{"compound": "PbSn", "space_group": "R-3m, no. 166", "system": "starting from the CuPt-type structure", "method": "r2SCAN", "formation energy [eV per atom]": 0.13}
{"compound": "CoAl3", "space_group": "R-3m, no. 166", "method": "EAM (force field)", "remark": "doubtful: it relaxed to a cell whose proportions differ from the given one's by over 8%", "bulk modulus [GPa]": 86}
{"compound": "ordered ZnSe0.4Te0.6", "space_group": "C2/m, no. 12", "method": "LDA", "density of states within about 0.2 eV of the Fermi level [states/eV per atom]": 0.404}
{"compound": "ordered Cd0.75Hg0.25O", "space_group": "Pm-3m, no. 221", "method": "revPBE", "density of states within about 0.4 eV of the Fermi level [states/eV per atom]": 0.083}
{"compound": "ZrSi7C8", "space_group": "Pm, no. 6", "method": "PET-OMAD-S+D3(BJ) (machine-learned potential)", "lowest optical phonon at the zone centre (negative if imaginary) [cm⁻¹]": 109.0}
{"compound": "TaWGe2Si2", "space_group": "C2/m", "method": "PBEsol", "volume [Å³ per atom]": 14.6}
{"compound": "Ga2NP", "space_group": "R3m, no. 160", "method": "PBEsol+D3(BJ)", "density of states within about 0.2 eV of the Fermi level [states/eV per atom]": 0.077}
{"compound": "PbSnSSe", "space_group": "P4/mmm", "system": "+2% uniaxial strain along [110]", "method": "PET-OMat-S (machine-learned potential)", "volume [Å³ per atom]": 28.0}
{"compound": "HfTaSiGe", "space_group": "Pmn21", "method": "PET-OMat-S (machine-learned potential)", "volume [Å³ per atom]": 17.7}
{"compound": "3R-MoS2", "space_group": "R3m, no. 160", "lab value": "volume = 17.61 Å³/atom (diffraction)", "method": "LDA", "volume [Å³ per atom]": 16.8}
{"compound": "ordered Mo0.5W0.5Se2", "space_group": "P-6m2, no. 187", "lab value": "Mo0.5W0.5Se2 (monolayer, P63/mmc): optical gap = 1.65 eV (monolayer, 12 K, photoluminescence)", "method": "optB86b-vdW", "calculated band gap [eV]": 0.88}
{"compound": "Cs2FI", "space_group": "R-3m, no. 166", "system": "under 3 GPa pressure", "method": "PBE", "volume [Å³ per atom]": 35.6}
{"compound": "LuNbO4", "space_group": "P-4m2", "method": "HSE03", "calculated band gap [eV]": 2.69}
{"compound": "V3PdCu3Mg", "space_group": "P4mm, no. 99", "system": "(001) biaxial strain, ε_∥ = +2.4%, ε_⊥ = 0", "method": "PBEsol", "energy relative to the unstrained cell [meV/atom]": 12.58, "mean in-plane stress, positive in tension [GPa]": 6.295}
{"compound": "ScIn2GaO6", "space_group": "P-6m2, no. 187", "system": "under 2 GPa pressure", "method": "PET-OMat-S (machine-learned potential)", "volume [Å³ per atom]": 12.5}
{"compound": "ordered Cd0.25Zn0.75S", "space_group": "P3m1, no. 156", "system": "-1.2% [1-100] uniaxial strain", "method": "PBEsol", "hole mass (harmonic mean over directions) [m_e]": 0.472, "energy relative to the unstrained cell [meV/atom]": 0.721, "uniaxial stress, positive in tension [GPa]": -0.935}
{"compound": "TaWS4", "system": "nanosheet", "method": "PET-OMat-S (machine-learned potential)", "lowest optical phonon at the zone centre (negative if imaginary) [cm⁻¹]": 112.4}
{"compound": "Sr2HfPbO6", "space_group": "P4/mmm, no. 123", "method": "PBEsol", "remark": "without LO-TO splitting", "highest zone-center phonon frequency [cm⁻¹]": 764}
{"compound": "rutile GeO2", "space_group": "P42/mnm", "system": "at 2.5 GPa", "lab value": "GeO2 (rutile, P42/mnm) at ambient pressure: band gap = 4.68 eV (10 K, optical absorption)", "method": "GW (G0W0 from PBEsol)", "calculated smallest direct gap [eV]": 3.871}
{"compound": "NiMn2Zn", "space_group": "P4/mmm, no. 123", "method": "PBEsol", "bulk modulus [GPa]": 147}
{"compound": "quartz (SiO2)", "space_group": "P3221, no. 154", "system": "+1% [0001] uniaxial strain", "method": "WC", "energy relative to the unstrained cell [meV/atom]": 0.253, "uniaxial stress, positive in tension [GPa]": 0.897}
{"compound": "NaLaSn2O6", "space_group": "I-42m, no. 121", "method": "PBEsol", "volume [Å³ per atom]": 12.9}
{"compound": "HfVTi2O8", "space_group": "Cmm2, no. 35", "system": "(100) biaxial strain, ε = +0.5%", "method": "PBEsol", "remark": "doubtful", "spin polarisation near the Fermi level [%]": 93.41}
{"compound": "Zn3S2Se", "space_group": "P3m1, no. 156", "method": "PBE+D3(BJ)", "remark": "doubtful: it includes the strain energy of another functional's geometry", "formation energy [eV per atom]": -0.82}
{"compound": "Ti2VCN2", "space_group": "C2/m", "method": "PBEsol", "lattice constant a [Å]": 5.131, "lattice constant b [Å]": 8.868, "lattice constant c [Å]": 5.138, "density [g/cm³]": 5.622, "mean distance to the nearest neighbour [Å]": 2.060, "β of the conventional cell [°]": 109.4}
{"compound": "K3RbSeTe4", "space_group": "R3m, no. 160", "method": "revTPSS", "calculated band gap [eV]": 0.99}
{"compound": "Hf2ZrCN2", "space_group": "Imm2", "method": "r2SCAN", "remark": "doubtful: it includes the strain energy of another functional's geometry", "formation energy [eV per atom]": -1.77}
{"compound": "CoNiCu", "space_group": "P3m1, no. 156", "system": "-1.6% [11-20] uniaxial strain", "method": "EAM (force field)", "energy relative to the unstrained cell [meV/atom]": 1.895, "uniaxial stress, positive in tension [GPa]": -3.486}
{"compound": "In2Ga2NAs3", "space_group": "Pm, no. 6", "method": "PBEsol", "formation energy [eV per atom]": -0.07}
{"compound": "ordered W0.5Mo0.5O3", "space_group": "P21, no. 4", "system": "-3% [010] uniaxial strain", "method": "PBE0@PBE", "calculated band gap [eV]": 3.66}
{"compound": "Hf2WTiO8", "space_group": "C2/m, no. 12", "method": "SCAN", "remark": "doubtful: it includes the strain energy of another functional's geometry", "formation energy [eV per atom]": -3.16}
{"compound": "Rb2AgMnF6", "space_group": "Fm-3m, no. 225", "system": "uniaxially strained by +1.6% along [111], zero transverse strain", "method": "vdW-DF-cx", "density of states within about 0.2 eV of the Fermi level [states/eV per atom]": 0.226, "spin polarisation near the Fermi level [%]": 100, "largest spin moment on one atom [μB]": 3.662}